Calculated properties

## Li2AgBiBr6 (space group No. 146), ε_biax = +2% in the (0001) plane
HSE06 results
calculated smallest direct gap: 3.970 eV

## LaBiCu2O2Te2 (space group No. 99), at the lattice parameters of LaYCu2O2Te2
TASK results
calculated smallest direct gap: 0.943 eV

## GaAl2N3 (space group No. 139), at p = 20 GPa
r2SCANh results
calculated smallest direct gap: 5.746 eV
lab value: GaAl2N3 (alloy, P63mc): band gap = 4.87 eV (film, optical transmittance and reflectance)

## W3MoS3Se5 (space group No. 156)
TASK results
calculated smallest direct gap: 0.928 eV

## antifluorite dimagnesium germanide
HSE06 results
calculated smallest direct gap: 1.694 eV
lab value: smallest direct gap = 1.64 eV (antifluorite, E0 transition at k = 0, tentative assignment, electroreflectance)

## Sc2GaAlN4 (space group No. 99)
HSE06 results
calculated smallest direct gap: 1.382 eV

## LuAgSSe (space group No. 166), ε_biax = -3% in the (11-20) plane
HSE06 results
calculated smallest direct gap: 2.356 eV

## RhTaO4 (space group No. 65)
HSE06 results
remark: doubtful
calculated smallest direct gap: 1.293 eV

## Cs2PtF2Br2 (space group No. 25)
r2SCAN results
calculated smallest direct gap: 2.256 eV

## LiFe2IO6 (space group No. 146)
LDA results
calculated smallest direct gap: 0.516 eV

## Sn4S6SeTe (space group No. 160)
B1WC results
calculated smallest direct gap: 1.065 eV

## Ru3As7P5 (space group No. 1), uniaxially strained by +3% along [010]
PBE0 results
calculated smallest direct gap: 2.377 eV